r2SCAN run on CdHgSe2 (P3m1) finished: lattice parameter along the a axis = 4.357 angstrom, c = 14.22 angstrom, density ρ = 6.690 g/cm³, average distance from each atom to its closest neighbor = 2.665 angstrom
r2SCAN+SOC run on rhombohedral W2Ta3 (R-3m) finished: density of electronic states g(E) within roughly 0.2 eV on either side of the Fermi level = 0.828 states/eV per atom
HSEsol run on cubic rhenium(VI) oxide finished: calculated band-gap energy = 0.00 eV; vs experiment: band gap 0 eV (metallic, no gap)
PBEsol run on MgZn2Te3 (Imm2) finished: cell volume per atom = 29.7 Å3/atom
r2SCAN run on tetragonal MnRb2F5Br (I4mm) finished: formation enthalpy = -2.72 eV/atom
r2SCAN+D3(BJ) run on orthorhombic IrCrTe (Cmcm) finished: minimum optical phonon frequency ω_min at the Γ point (imaginary modes negative) = 78.74 cm^-1
r2SCAN+D3(BJ) run on monoclinic Cs6B2SO5 (Pm) finished: formation enthalpy = -1.94 eV/atom
r2SCAN run on rhombohedral Ga4BAs5 (R3m), +1% uniaxial strain along [11-20] (remark: without LO-TO splitting) finished: highest Γ-point phonon frequency = 635 cm^-1
PBEsol run on orthorhombic MgLi2 (Cmcm) finished: cell volume per atom = 20.2 Å3/atom
r2SCAN+SOC run on orthorhombic MgSi (Pnma) finished: density of electronic states g(E) within roughly 0.4 eV on either side of the Fermi level = 0.259 states/eV per atom
r2SCAN run on rhombohedral InK2CsCl6 (R3), -2% biaxial strain in the (0001) plane (remark: without LO-TO splitting) finished: highest Γ-point phonon frequency = 268 cm^-1
LAK run on orthorhombic Zn3SSeTe (Imm2) (remark: doubtful: it includes the strain energy of another functional's geometry) finished: formation enthalpy = -0.82 eV/atom
HSE12 run on Ba2V3O9 (P21), -0.5% biaxial strain in the (001) plane finished: cell volume per atom = 14.9 Å3/atom; vs experiment: unstrained Ba2V3O9 (P21): volume 14.70 Å³/atom (diffraction)
MS1 run on trigonal Na3F2Cl (P-3m1) finished: formation enthalpy = -2.42 eV/atom
r2SCAN run on tetragonal Ga4Ta4Sc3Hf (I4mm), -3% uniaxial strain along [100] finished: c = 15.02 angstrom, density ρ = 9.702 g/cm³, average distance from each atom to its closest neighbor = 2.731 angstrom, minimum first-shell coordination distance d_min of Sc = 2.753 angstrom, maximum first-shell bond length around scandium = 2.900 angstrom, mean strain normal to the load axis = 0.461 %
r2SCAN+D3(BJ) run on tetragonal AgH2N (P-42_1m) finished: minimum optical phonon frequency ω_min at the Γ point (imaginary modes negative) = -166.5 cm^-1
PBEsol run on triclinic AuLa3S6 (P-1), -1.2% biaxial strain in the (001) plane (remark: without LO-TO splitting) finished: highest Γ-point phonon frequency = 347 cm^-1
mBJ run on GeTiO4 (Cmmm) finished: calculated direct gap Eg,dir = 2.535 eV
CAM-B3LYP run on orthorhombic Al3InAsSb3 (Amm2) finished: calculated direct gap Eg,dir = 3.392 eV
SevenNet-l3i5 (machine-learned potential) run on IrAg2Cu3 (P2/m) (remark: without LO-TO splitting) finished: highest Γ-point phonon frequency = 215 cm^-1
HSE06 run on rhombohedral MoCu2Br6 (R-3) (remark: doubtful) finished: calculated band-gap energy = 0.29 eV
r2SCAN run on tetragonal CuCo2Ti3 (P4/mmm), +1.5% biaxial strain in the (001) plane finished: lattice parameter along the a axis = 3.060 angstrom, c = 8.909 angstrom, density ρ = 6.471 g/cm³, average distance from each atom to its closest neighbor = 2.612 angstrom, minimum first-shell coordination distance d_min of Co = 2.599 angstrom, maximum first-shell bond length around cobalt = 2.626 angstrom
HSE06 run on Cs2MgZnSTe2 (Cm) finished: calculated direct gap Eg,dir = 2.987 eV
PBEsol run on hexagonal GaAlAg3Sr (P6_3/mmc) finished: calculated band-gap energy = 0.00 eV
PBEsol run on monoclinic TiMoSiGe3 (C2), -0.75% biaxial strain in the (010) plane finished: density of electronic states g(E) within roughly 0.2 eV on either side of the Fermi level = 0.469 states/eV per atom, total energy per atom referenced to zero strain = 1.943 meV per atom, average in-plane stress (tensile positive) = -2.831 GPa
GFN1-xTB (tight binding) run on tetragonal AlGa2PAs2 (I-4m2) finished: minimum optical phonon frequency ω_min at the Γ point (imaginary modes negative) = 60.26 cm^-1
rVV10 run on trigonal Mo4S3SeTe4 (P3m1), -1.6% biaxial strain in the (0001) plane finished: minimum optical phonon frequency ω_min at the Γ point (imaginary modes negative) = 15.29 cm^-1
MACE-MPA-0 (machine-learned potential) run on NaHg2GaTe4 (I-42m), on the lattice of AgHg2GaTe4 (remark: without LO-TO splitting) finished: highest Γ-point phonon frequency = 193 cm^-1
optB88-vdW run on tetragonal C3Si2 (I4_1/amd) finished: formation enthalpy = 0.65 eV/atom
PBE0 run on tetragonal Al2BaSe4 (I422) finished: calculated direct gap Eg,dir = 4.936 eV
EAM (force field) run on hexagonal AlCu3 (P6_3/mmc) finished: energy relative to the Fm-3m phase = -87.14 meV per atom
LDA run on rhombohedral Al7P2As3Sb2 (R3m) finished: cell volume per atom = 23.3 Å3/atom